Crystal & Symmetry & Case & expt. & Functional & Result \\
\hline
Hf2CuGe4 & Cmcm & (021) surface & - & r2SCAN & surface energy γ 1.52 J m-2 \\
Ca$_3$Ga$_2$Ge$_4$O$_{14}$ (calcium gallogermanate) & C2, #5 & (311) surface & - & r2SCAN & surface energy γ 1.08 J m-2 \\
L12 AlCu$_3$ & - & - & - & r2SCAN, with independent particles & imaginary part of the film's refractive index at 248 nm 2.04; optical constant n of the film at a wavelength of 248 nm 1.67 \\
I$_2$Lu$_2$Si & R$\bar{3}$m, #166 & - & - & G0W0@r2SCAN (with r2SCAN's spin-orbit coupling added) & calculated minimum direct band gap (G0W0+SOC) 1.08 eV; calculated energy difference between the lowest direct and fundamental quasiparticle gaps (G₀W₀ including spin–orbit coupling) 0.49 eV \\
O$_6$Si$_2$Ti & P4$_2$/mnm, #136 & - & - & TASK & calculated electronic band gap 2.49 eV \\
Ge$_4$La$_3$Zn$_4$ & Immm, #71 & - & - & r2SCAN & modulus of elasticity in shear 54 GPa; Young's modulus E 133 GPa \\
O$_{10}$Sn$_2$Ti$_3$ & P$\bar{4}$2$_1$m, #113 & - & - & HSE06 & calculated electronic band gap 3.54 eV \\
AsLaTe & Pnma, #62 & - & volume 28.05 Å³/atom (153 K, diffraction) & r2SCAN & V/N 28.9 Å³/atom \\
OP$_2$Zr$_6$ & C2/m, #12 & - & - & r2SCAN & modulus of elasticity in shear 74 GPa; Young's modulus E 190 GPa \\
AlCo$_4$Fe$_3$ & Im$\bar{3}$m, #229 & - & - & r2SCAN & V/N 11.4 Å³/atom \\
O$_{10}$P$_3$V$_2$ & P2$_1$/m, #11 & - & - & r2SCAN+U & modulus of elasticity in shear 60 GPa; Young's modulus E 154 GPa \\
Be$_2$F$_7$LiNa$_2$ & P$\bar{4}$2$_1$m, #113 & - & - & r2SCAN+rVV10 & density ρ 2.54 g cm⁻³; ΔE vs. competing phases 8 meV/atom; E$_{coh}$ 4.82 eV per atom \\